| Compound | Symmetry | Case | Theory | Remark | Result | experimental value |
|---|---|---|---|---|---|---|
| titanium dioxide (anatase) | - | (1 1 0) surface, 6.7 Å thick layer | GGA-PBE | - | electron affinity χ 4.4 eV | TiO2 (anatase, I41/amd): electron affinity 4.1 eV (conduction band minimum relative to vacuum) |
| Ge5Si(11-20) | P3m1 | 8.1 Å thick hydrogen-passivated film | HSE06 hybrid DFT | - | theoretical minimum vertical band gap 1.888 eV | - |
| bismuth sulfoiodide(0 1 0) | Pnma | 4.2 Å thick layer | r2SCAN meta-GGA | - | theoretical VBM–CBM gap 2.2 eV | bulk BiSI (Pnma): band gap 1.63 eV (band-edge photoluminescence peak at room temperature) |
| GaAl3As4 | P-43m | - | GGA-PBEsol | - | lattice parameter a 5.678 Å; density 4.085 g cm⁻³; nearest-neighbor distance averaged over all atoms 2.458 Å; mean separation ⟨d⟩ between aluminum and its 4 closest neighbors 2.458 Å | - |
| BiNbLi2O6 | R3 | point defect V(Li)⁰ (3-fold site), 40-atom cell, chemical potentials of the pure elements | r2SCAN meta-GGA | doubtful: it includes the strain energy of another functional's geometry | energy of formation 5.8 eV | - |
| Al4PAs3 | I-42m | - | GFN1-xTB (tight binding) | - | bulk modulus K 68 GPa | - |
| Ni2PtTiSi4 | Pm | point defect Co(Ni) (site 1 of 2), substitution level 1/8 | GGA-PBE | - | density of states within about 0.4 eV of the Fermi energy 0.570 states/eV per atom | - |
| Heusler Pd2LiGe | Fm-3m | point defect Ge(Pd)⁰, 32-atom cell, chemical potentials of the pure elements | optB88-vdW | doubtful: it includes the strain energy of another functional's geometry | energy of formation 1.7 eV | - |
| Ga3InN4 | Pm-3m | - | GGA-PBEsol | - | volume 10 Å^3/atom | - |
| TaZrHf2Se8 | C2/m | freestanding sheet, 1L | PBE+D3(BJ) | - | density of states within about 0.2 eV of the Fermi energy 0.309 states/eV per atom | - |
| HfTiS2Se2 | Pm | - | PBE+D3(BJ) | - | average layer spacing d_avg 5.824 Å | - |
| tetragonal strontium carbide(1 1 0) | - | 8.7 Å thick layer | r2SCAN+D3(BJ) | - | ionisation energy 4.8 eV | - |